Task: estimate the SCAN+rVV10 result for ordered PtSe1.5S0.5 (space group P-3m1, no. 164).
Answer: PtS2–PtSe2 mixing energy (P-3m1 endmembers as reference) 4.413 meV/atom

Q: What does PBEsol give for a (11-20)-oriented Co2NiAl surface (space group R3m, no. 160) (film thickness 3.8 Å)?
A: The γ_surf is 2.3 J m-2.

Task: estimate the r2SCAN result for a (100)-oriented NaSr3Sb2H surface (space group Immm, no. 71) (film thickness 9.4 Å).
Answer: separation of the film's two opposite outermost atomic planes 8.502 angstrom and shortest nearest-neighbor distance 2.194 angstrom

Q: What does r2SCAN give for neutral V_{O} (site 6 of 9) in SrPb2Ti3O9 (space group Pm, no. 6) (30-atom supercell, referenced to the pure elements)?
A: The defect formation enthalpy ΔHf is 5.5 eV.

Task: estimate the r2SCAN result for Sc7NiBr12 (space group R-3, no. 148).
Answer: highest spin magnetic moment among all atomic sites 0.564 Bohr magnetons

Task: estimate the r2SCAN result for neutral V_{Cu} (next to 9 Cu and 3 Mo) in MoCu5 (space group R-3c, no. 167) (36-atom cell, Cu-rich growth conditions).
Answer: defect formation enthalpy ΔHf 1.4 eV

Task: estimate the optB88-vdW result for Cl_{Te} (next to 6 Sb) in GeSb2Te4 (space group R3m, no. 160) (on 1 of 28 sublattice sites) (remark: doubtful: it includes the strain energy of another functional's geometry).
Answer: substitution energy -0.7 eV

Task: estimate the HSE06 result for HfTl2Ga (space group Fmmm, no. 69).
Answer: density of states within about 0.4 eV of the Fermi energy 0.304 states/eV per atom

When AlN (P63mc) is measured, the volume is 10.43 Å³/atom (diffraction).
Task: estimate the HSE06 result for AlN (space group F-43m).
Answer: V/N 10 Å³/atom

Q: What does HISS give for an ultrathin sheet of In2SiS2Se (space group P-1, no. 2) (layer count 1)?
A: The theoretical Eg is 2.9 eV.

Q: What does PBEsol give for In substituting for Cd (site 3 of 3) in Rb2Cd5As4 (space group Cmcm) (1 in 20)?
A: The theoretical highest occupied to lowest unoccupied eigenvalue gap is 0.000 eV.

Q: What does PBEsol give for BiIn3Se6 (space group P21/m)?
A: The V/N is 27 Å³/atom.

Task: estimate the rev-vdW-DF2 result for Zr_{Mg} in akimotoite (MgSiO3) (on 1 of 8 sublattice sites).
Answer: total magnetization of the cell 1.999 Bohr magnetons and highest spin magnetic moment among all atomic sites 1.293 Bohr magnetons

Q: What does TASK give for a (010)-oriented MgPb3S3Se surface (space group Cm, no. 8) (film thickness 4.1 Å)?
A: The theoretical Eg is 3.3 eV.

Q: What does PBEsol+D3(BJ) give for a neutral Au-on-Bi antisite in AuBiAs (space group P213) (24-atom cell, from the pure elements) (remark: doubtful: it includes the strain energy of another functional's geometry)?
A: The defect formation enthalpy ΔHf is 1.5 eV.

Q: What does LDA give for a (010)-oriented Ca4PBr5 surface (space group C2/m, no. 12) (film thickness 4.2 Å)?
A: The theoretical minimum vertical band gap is 1.725 eV.